First-principles data

With PBE+D3(BJ), we obtain for neutral S on the Se site in ZrTiS2Se2 (space group P-3m1) (24 atoms/cell) a density of electronic states g(E) within roughly 0.4 eV on either side of the Fermi level of 0.187 states/eV per atom.
Calculations on neutral P on the Al site (4-fold site) in Al2NP (space group R3m) (28 atoms/cell) with r²SCAN (remark: doubtful) yield a M_tot per cell of 0.145 Bohr magnetons and a largest atomic spin magnetic moment of 0.004 Bohr magnetons.
Calculations on ordered Ga0.5Al0.5Sb (space group R3m) with HSE06@PBE yield a calculated min. direct gap of 0.891 eV.
Calculations on barium titanium niobium oxide (Ba2TiNbO6) (space group P4/mmm) with PBE yield an E_f of -2.98 eV/atom.
Calculations on WC-type niobium nitride with LDA yield a density of electronic states g(E) within roughly 0.2 eV on either side of the Fermi level of 0.120 states/eV per atom.
In the lab, AlAs (F-43m) shows an ionisation energy of 6 eV. With PBEsol+D3(BJ), we obtain for the (11-20) surface plane of wurtzite aluminum arsenide (slab thickness = 10.0 Å) a valence band maximum below the vacuum level of 5.36 eV.
Calculations on Cd substituting for Ga in In2GaAlN4 (space group I-4) (1 in 4) with PBE yield an energy of substitution of 3.45 eV.
With AM05, we obtain for AuCu2Al (space group Pmmm) a calculated VBM–CBM gap of 0.00 eV.
With PBEsol, we obtain for a (010)-oriented film of FeCoNi intermetallic (~9 Å thick, indexed on the ordered crystal's axes, outermost Fe replaced by Ru) a net magnetic moment μ of 1.31 μB per atom.
Measurements on undoped SiO2 (quartz, P3121) find a band gap of 9.0 eV (approximate). With HSE06@PBE, we obtain for the neutral O vacancy in α-cristobalite silica (space group P41212) (24 atoms/cell) a calculated widest band gap in the vicinity of the Fermi level of 6.907 eV and a calculated HOMO-LUMO gap of 6.907 eV.
With PBE+D3(BJ), we obtain for Cl substituting for S (next to 3 Mo) in TaMoS2Se2 (space group P3m1) (under -1.5% of biaxial strain in the (0001) plane, 1 in 8) a density of electronic states g(E) within roughly 0.4 eV on either side of the Fermi level of 0.434 states/eV per atom.
Calculations on P substituting for N (next to 6 Mo) in NbMoCN (space group P3m1) (1 in 8) with PBE yield a density of electronic states g(E) within roughly 0.4 eV on either side of the Fermi level of 0.438 states/eV per atom.
Calculations on a (110)-oriented film of gallium bismuthide (GaBi) (about 13 Å thick, with arsenic in place of the outermost bismuth) with PBE yield a calculated VBM–CBM gap of 0.00 eV.
With PBE, we obtain for the (100) surface plane of yttrium scandium indium nitride (Y2ScInN4) (space group I-4m2) (slab thickness = 4.8 Å) a surface energy per unit area of 0.80 J m-2.
Calculations on the (010) surface plane of ordered TiSi0.5Ge0.5 (space group C2/m) (slab thickness = 7.3 Å) with r²SCAN yield an average nearest-neighbor distance of 2.628 Å, a height difference between the highest and lowest nuclei in the film of 5.691 Å and a smallest interatomic separation of 2.579 Å.
When GeS0.5Se0.5 (alloy, Pnma) is measured, the ionisation energy is 5.6 eV (XPS). Calculations on a two-dimensional (2D) nanosheet of ordered GeS0.5Se0.5 (space group P21/m) (layer count 4) with PBE yield a valence band maximum below the vacuum level of 4.68 eV.